- monoclinic strontium silver oxide (SrAgO<sub>2</sub>) (space group C2/m): the study of doping limits (r2SCAN, against HSE06's band edges) CBM energy minus n-type Fermi-level pinning energy -0.16 eV
- monoclinic Ba<sub>2</sub>Cd(BO<sub>3</sub>)<sub>2</sub> (space group C2/m): HSE06 atomic volume 13.7 Å³/atom
- MgAs2O6 (space group P-31m): r2SCAN+rVV10 net spin moment 0.00 Bohr magnetons per atom
- cubic strontium aluminum oxide (Sr<sub>6</sub>Al<sub>7</sub>O<sub>16</sub>) (space group I-43d), (100)-oriented surface: r2SCAN r2SCAN molecular adsorption energy of CH<sub>4</sub> -0.28 eV
- monoclinic KRe<sub>2</sub>O<sub>4</sub>F<sub>7</sub> (space group P2/c): G0W0 with the Bethe-Salpeter equation (from r2SCAN) theoretical G0W0+BSE optical gap 3.33 eV, G0W0-BSE energy of the first direct exciton 3.33 eV, theoretical exciton binding energy included in the optical gap 3.21 eV
- orthorhombic calcium bismuth tantalate: r2SCAN+rVV10 atomic volume 13.1 Å³/atom; vs experimental value: volume = 13.21 Å³/atom (diffraction)
- tetragonal magnesium mercury selenide (Mg<sub>2</sub>HgSe<sub>3</sub>) (space group P-4m2): r2SCAN+rVV10 shear elastic modulus 15 GPa, E-modulus 42 GPa
- orthorhombic platinum palladium silicide (Pt<sub>2</sub>PdSi) (space group Pnma), (011)-oriented surface: r2SCAN (remark: on (011), with the saddle 0.02 eV below the gas) activation barrier E<sub>a</sub> for dissociative adsorption of H<sub>2</sub>O(g) calculated with the r2SCAN functional 0.00 eV
- orthorhombic MnOs<sub>3</sub> intermetallic (space group Pmmm): r2SCAN mass per unit volume 18.88 g/cm3, formation energy with respect to competing phases 116 meV per atom, cohesive energy per atom 6.83 eV atom⁻¹, density of states at the Fermi energy 0.70 per eV per atom
- rhombohedral silver tantalate (space group R-3c): HSE06 theoretical energy gap 3.41 eV
- monoclinic scandium titanium nitride (Sc<sub>5</sub>TiN<sub>6</sub>) (space group C2/m), point defect O<sub>i</sub>: r2SCAN binding energy of a single interstitial O atom -0.17 eV, relaxation volume Ω<sub>rel</sub> of an interstitial oxygen atom 14.1 Å^3, change in total cell magnetisation on addition of one oxygen atom 0.00 μ_B
- Mg3(AsO4)2 (space group R-3m): HSE06 theoretical energy gap 4.89 eV
- rhombohedral potassium gold selenide (K<sub>3</sub>AuSe<sub>2</sub>) (space group R-3c): DD-r2SCANH with spin-orbit coupling theoretical energy gap 4.09 eV
- rhombohedral scandium sesquioxide (space group R-3c), vanadium-for-scandium substitution: the study of a defect (r2SCAN, along one configuration coordinate) full width at half height of the defect luminescence band at 300 K 0.68 eV, Huang–Rhys parameter S of the defect center 14.9
- Zr5S2 (space group C2/c), (311) surface: r2SCAN+rVV10 surface energy 1.76 J m⁻²
- rhombohedral lutetium tungsten nitride (LuWN<sub>3</sub>) (space group R3c): r2SCAN shear elastic modulus 40 GPa, E-modulus 111 GPa